{"compound": "HfIrGa", "space_group": "P-62m", "method": "r²SCAN", "elongation of the equilibrium shape": 1, "flatness of the equilibrium shape": 1.279, "share of the equilibrium shape on its main form of face [%]": 60, "mean surface energy of the equilibrium shape [J/m²]": 1.93, "formation energy of a 5 nm particle [eV per atom]": -0.669, "sphericity of the equilibrium shape": 0.95}
{"compound": "C54 TiGe2", "space_group": "Fddd", "method": "GGA-PBEsol", "volume [Å³ per atom]": 15.5, "experiment": "volume = 15.97 Å³/atom (diffraction)"}
{"compound": "Ba4Pt", "space_group": "P2/m", "method": "r²SCAN", "energy of formation [eV per atom]": -0.47}
{"compound": "(01-12)-oriented Zr3N2 surface", "space_group": "R-3c", "method": "r²SCAN", "remark": "on (01−12), next to Zr", "barrier to splitting adsorbed H2 in r2SCAN [eV]": 0.06, "energy of H2's fragments side by side in r2SCAN [eV]": -1.54, "transition-state energy for splitting H2 in r2SCAN [eV]": -0.34}
{"compound": "Ca2Ag2Hg", "space_group": "C2/m", "method": "r²SCAN+rVV10", "elongation of the equilibrium shape": 1.02, "flatness of the equilibrium shape": 1.05, "share of the equilibrium shape on its main form of face [%]": 22, "mean surface energy of the equilibrium shape [J/m²]": 0.884, "formation energy of a 5 nm particle [eV per atom]": -0.212, "sphericity of the equilibrium shape": 0.96}
{"compound": "Ni6InTe2", "space_group": "I4mm", "method": "r²SCAN", "volume [Å³ per atom]": 15.1}
{"compound": "GaTaO3", "space_group": "C2/m", "method": "HSE", "computed band gap [eV]": 3.06}
{"compound": "Ti2VC3", "space_group": "P-3m1", "method": "r²SCAN", "shear modulus [GPa]": 212, "Young's modulus [GPa]": 508}
{"compound": "Sc6GeSe5", "space_group": "C2/m", "method": "r²SCAN", "energy of formation [eV per atom]": -1.72}
{"compound": "In4As3P", "space_group": "P-43m", "system": "chlorine in an interstitial position (Cl(i))", "method": "r²SCAN+rVV10", "volume that one added Cl atom takes up [Å³]": 33.7, "change of the cell's net moment with one Cl atom added [μB]": 0.00}
{"compound": "Ba23Sr8ScO32", "space_group": "P4/mmm", "method": "r²SCAN0", "computed band gap [eV]": 0.00}
{"compound": "NbO2F", "space_group": "Cc", "method": "r²SCAN", "volume [Å³ per atom]": 14.8}
{"compound": "Sr2BN2F", "space_group": "Pnma", "method": "r²SCAN+U, at the ground state's structure", "estimated depth of Ce³⁺'s 5d level below the conduction band [eV]": 0.33}
{"compound": "SnTe5", "space_group": "P2/m", "system": "(102) surface", "method": "r²SCAN+rVV10", "remark": "perhaps lowered by a distortion", "surface energy [J/m²]": 0.30}
{"compound": "GdMg2Cu", "space_group": "Cmcm", "system": "(023) surface", "method": "r²SCAN", "surface energy [J/m²]": 1.12}
{"compound": "In3AlAs4", "space_group": "P-43m", "system": "lithium in an interstitial position (Li(i))", "method": "a hydrogen-like model (on r²SCAN+rVV10's band mass)", "remark": "a hydrogen-like estimate", "defect's donor level, below the conduction-band bottom [eV]": 0.01, "defect's deepest level, from the nearer band edge [eV]": 0.01}
{"compound": "(121)-oriented NiPd3S4 surface", "space_group": "P42/m", "system": "non-spin-polarized", "method": "r²SCAN", "ionization potential [eV]": 5.66}
{"compound": "Ca2Zn16Al", "space_group": "R3m", "method": "r²SCAN", "energy of formation [eV per atom]": -0.21}
{"compound": "Li2TaNbO6", "space_group": "R3", "method": "HSE", "computed band gap [eV]": 5.11}
{"compound": "Ba2Cu2Cd2S5", "space_group": "C2/m", "method": "DD-r²SCANH with spin-orbit coupling", "excess of the least direct gap over the band gap by DD-r2SCANH [eV]": 0.00}
{"compound": "Sr8Y3Cu8CrNb4O32", "space_group": "P1", "method": "r²SCAN+U", "energy of formation [eV per atom]": -2.60}
{"compound": "HfMoTc", "space_group": "Cmcm", "method": "r²SCAN", "volume [Å³ per atom]": 16.7}
{"compound": "(10-17)-oriented LiSnTe2 surface", "space_group": "R-3m", "method": "r²SCAN", "surface energy [J/m²]": 0.27}
{"compound": "Ag2NiF4", "space_group": "Pbam", "system": "(010) surface, slab: large", "method": "learned potential, on a structure that it relaxed and DFT didn't", "adsorption energy of CO by a learned potential, on a structure that it relaxed and DFT didn't [eV]": -0.55}